DFT results

1. tetragonal KNa2SbBr6 (P4/m): GGA-PBEsol (remark: doubtful: it includes the strain energy of another functional's geometry) formation enthalpy -1.20 eV atom⁻¹
2. rutile zinc difluoride (P42/mnm), -0.8% uniaxial deformation along [100]: MACE-MPA-0+D3(BJ) (machine-learned potential) E(ε) − E(0) 0.146 meV/atom, uniaxial stress (tension positive) -0.472 GPa
3. orthorhombic HfZrTiN3 (Imm2), +0.8% equibiaxial strain in (001): LDA N(E) within ~0.2 eV of EF 0.394 states/eV per atom
4. Ba2CoZnS4 (P4/mmm): optB86b-vdW N(E) within ~0.2 eV of EF 0.462 states/eV per atom, spin polarization near the Fermi level -66.54 %
5. NiClI, 2D sheet: rSCAN largest single-site spin moment (m_max) 1.474 μB
6. monoclinic CoRh (P21/m), keeping the CoFe lattice: GGA-PBE (remark: doubtful) mean carrier speed at the Fermi energy 2.055 10⁵ m/s
7. trigonal ordered Mg0.5Zn0.5O (P3m1): PBE+D3 calculated lowest direct band-gap energy E_dir 1.790 eV; vs experiment: Mg0.5Zn0.5O (alloy, P63mc): band gap = 4.5 eV (film)
8. rhombohedral NiPtAl5 (R3m): AM05 N(E) within ~0.2 eV of EF 0.397 states/eV per atom